Computed values

Crystal  Symmetry  Case  Method  Remark  Result  experiment
AgAuPdSn (110)  F-43m  9.2 Å film  HSE06  -  work function 4.44 eV  -
LaRuNAs (100)  P4/nmm  4.0 Å film  r2SCAN  -  density of states within about 0.2 eV of the Fermi level 0.626 states/eV per atom  -
Nb6PtGa (100)  I4/mmm  7.1 Å film  r2SCAN  -  density of states within about 0.2 eV of the Fermi level 1.143 states/eV per atom  -
BaCrO4 (100)  Cmcm  7.7 Å film  v2-sregTM  -  ionization potential 7.18 eV  -
Ta3Ag2  I4/mmm  -  r2SCAN  -  density of states within about 0.2 eV of the Fermi level 0.566 states/eV per atom  -
MgAg2Cu  -  (100)-oriented film, about 10 Å thick ({110} on the underlying tetragonal axes), with Au for the outermost Ag  HSE12s+SOC  -  work function 4.16 eV  -
orthorhombic SrCuO2 (100)  -  8.9 Å film  HSE06  -  calculated band gap 0.00 eV  SrCuO2 (Cmcm): optical gap = 1.42 eV (roughly, for light polarised along the Cu–O chains, at 300 K, by optical absorption and photoreflectance, on a single crystal)
Zn6S2TeSe3  P1  -  vdW-DF-cx  doubtful: it includes the strain energy of another functional's geometry  formation energy -0.64 eV/atom  -
WAlO4  C2/m  substitutional Se on the O site (Se_O) (site 3 of 3), 1 in 24  r2SCAN  -  calculated widest gap near the Fermi level 1.173 eV; calculated gap between filled and empty levels 1.173 eV  -
SrCaCr2O8 (100)  I-4m2  3.7 Å film  HSE06  -  surface energy 0.29 J/m2  -
InMnF3 (010)  Ama2  13.5 Å film  HSE06  not the ground state  calculated band gap 3.44 eV  -
KNa2Cu3P2  R-3m  substitutional Pd on the Cu site (Pd_Cu), 1 in 12  vdW-DF-cx  doubtful: it includes the strain energy of another functional's geometry  substitution energy -0.14 eV  -
NpO2 (110)  Fm-3m  7.5 Å film  HSE06  -  ionization potential 4.11 eV  -
ZrNi3Zn2  P-3m1  (10-10) surface, 10.8 Å film  HSEsol  -  calculated band gap 0.00 eV  -
CaMn2Sb2 (11-20)  P-3m1  4.2 Å film  SevenNet-l3i5 (machine-learned potential)  not the ground state  surface energy 0.49 J/m2  -
CaAuPb2  P4/nmm  -  PET-OMat-S (machine-learned potential)  doubtful: it relaxed to a cell whose proportions differ from the given one's by over 8%  volume 27.3 Å³/atom  -
WAs2  Cmc21  -  PET-OMat-S (machine-learned potential)  -  lowest optical phonon at the zone centre (negative if imaginary) 117.7 cm⁻¹  -
MgZrO3  R-3  (11-20) surface, 5.3 Å film  r2SCAN  -  electron affinity 2.35 eV  -
LaRh6Se8  R-3  substitutional B on the Se site (B_Se) (3-fold site), 1 in 16  HSE06  -  density of states within about 0.4 eV of the Fermi level 0.330 states/eV per atom  -
Y2Ir3Ga  P63/mmc  -  r²SCAN+SOC  -  density of states within about 0.4 eV of the Fermi level 0.637 states/eV per atom  -
Ti3TaIn2C2 (11-20)  P3m1  6.2 Å film  HSE06  -  density of states within about 0.2 eV of the Fermi level 0.426 states/eV per atom  -
InAl4P2As3  Cm  (010) surface, 4.0 Å film  r²SCAN+D3(BJ)  -  ionization potential 5.93 eV  -
TaWN  P31m  neutral N-site vacancy (V_N) (site 2 of 2), 27-atom cell  r2SCAN  -  mean outward shift of the defect site's first shell of neighbours -0.043 Å; largest shift of a host atom 0.060 Å  -
LaO2 (010)  C2/m  10.2 Å film  PBEsol  -  surface energy 1.00 J/m2  -